Simulation summary

- strontium barium titanium nitride SrBaTi2N4 (space group P4mm, No. 99): DFT (PBEsol) lowest optical phonon frequency at Γ (imaginary shown as negative) 95.01 cm⁻¹
- Mg2PdAuAl (space group C2/c): OFR2 DOS within ~0.4 eV of E_F 0.343 states/eV per atom
- TiAuZnAl intermetallic (space group Pmmm, No. 47): DFT-LDA DOS within ~0.2 eV of E_F 0.534 states/eV per atom, mean magnitude of the group velocity on the Fermi surface 4.535 10⁵ m/s
- lanthanum tantalum oxide LaTaO4 (space group Cmc2_1, No. 36), -1.5% biaxial strain in the (100) plane: DFT (PBEsol) volume per atom 13.2 Å³ per atom; vs measured: unstrained LaTaO4 (Cmc21): volume 13.72 Å³/atom (diffraction)
- calcium sulfide CaS2 (space group Cmcm, No. 63): HISS volume per atom 24.6 Å³ per atom
- niobium platinum silicide NbPtSi (space group P4/nmm, No. 129): rMS-RPBEl enthalpy of formation -0.69 eV/atom
- alpha-NbPd3, -1.5% biaxial strain in the (110) plane: r²SCAN-L DOS within ~0.2 eV of E_F 0.500 states/eV per atom, mean magnitude of the group velocity on the Fermi surface 4.414 10⁵ m/s, energy difference ΔE with respect to the unstrained lattice 8.087 meV atom⁻¹, half-trace of the in-plane stress tensor (compression negative) -5.578 GPa
- cesium potassium cobalt selenide Cs2KCo3Se6 (space group C2/m, No. 12), -1.2% biaxial strain in the (100) plane: DFT (PBEsol) energy difference ΔE with respect to the unstrained lattice 1.831 meV atom⁻¹, half-trace of the in-plane stress tensor (compression negative) -1.123 GPa
- GeSi2 (space group P-3m1), +3% biaxial strain in the (0001) plane: DFT (PBEsol) (remark: without LO-TO splitting) highest Γ-point phonon frequency 465 cm⁻¹
- MgCdSi2Sb3As (space group P1): Hartree-Fock compression modulus 56 GPa
- calcium silver phosphide CaAg2P (space group Cm, No. 8): HISS polycrystalline transverse sound velocity 1.517 km s⁻¹, Debye temperature derived from elastic moduli 180.2 K
- cesium silver bromide Cs2AgBr (space group P4/mmm, No. 123): RS-DDH calculated E_g 1.45 eV
- TiAl4 intermetallic (space group I4/m, No. 87): DFT (PBEsol) DOS within ~0.2 eV of E_F 0.653 states/eV per atom, direction-averaged Drude plasma frequency 3.813 eV, Drude ħω_p (ab-plane component) 4.221 eV, Drude plasma energy ħω_p along the c axis 2.825 eV, product of resistivity and electron mean free path, averaged over directions 12.35 10⁻¹⁶ Ω m², in-plane ρλ product 10.30 10⁻¹⁶ Ω m²
- chalcopyrite AgTlSe2 (space group I-42d, No. 122), -1.5% biaxial strain in the (100) plane: HSE06 hybrid DFT energy difference ΔE with respect to the unstrained lattice 1.636 meV atom⁻¹, half-trace of the in-plane stress tensor (compression negative) -0.608 GPa
- calcium zinc mercury arsenide Ca4ZnHg3As4 (space group P1, No. 1): r2SCAN meta-GGA mass density 6.246 g/cc, average distance from each atom to its closest neighbor 2.741 angstrom, a 5.576 angstrom, b-axis lattice constant 8.069 angstrom, unit-cell parameter c 8.119 angstrom, Zn–neighbour distance averaged over the 4 closest atoms 2.598 angstrom
- magnesium gallium carbide Mg3GaC (space group Pm-3m, No. 221): WC DOS within ~0.2 eV of E_F 0.341 states/eV per atom
- zinc telluride ZnTe (space group F-43m, No. 216), +1% uniaxial strain along [111]: PET-OMat-S (machine-learned potential) energy difference ΔE with respect to the unstrained lattice 0.620 meV atom⁻¹, axial stress under uniaxial loading (tensile positive) 0.651 GPa
- MgHfIrZn intermetallic (space group F-43m, No. 216): r²SCAN+rVV10 volume per atom 16.3 Å³ per atom
- ScAsO3 (space group R3m, No. 160), on the lattice of YAsO3: r2SCAN meta-GGA (remark: doubtful: two programs disagree under PBEsol) total (electronic + ionic) dielectric constant 30.4
- PbCdSn2Te4 (space group P2/m): DFT (PBEsol) lowest optical phonon frequency at Γ (imaginary shown as negative) 26.19 cm⁻¹
- NbIn (space group P21/m): rMS-RPBEl calculated E_g 0.00 eV
- AlGa2P2Sb (space group Cm, No. 8), +2% biaxial strain in the (100) plane: DFT-LDA volume per atom 22.9 Å³ per atom
- K4SSe (space group P4/mmm, No. 123): DFT (PBEsol) (remark: doubtful: two programs disagree under PBEsol) isotropic average of the lattice thermal conductivity tensor at 300 K 2.239 W m⁻¹ K⁻¹, κ_L (⊥ c, 300 K) 2.322 W m⁻¹ K⁻¹
- β-Ge3N4 (space group P6_3/m, No. 176): AM05 calculated smallest direct gap 2.150 eV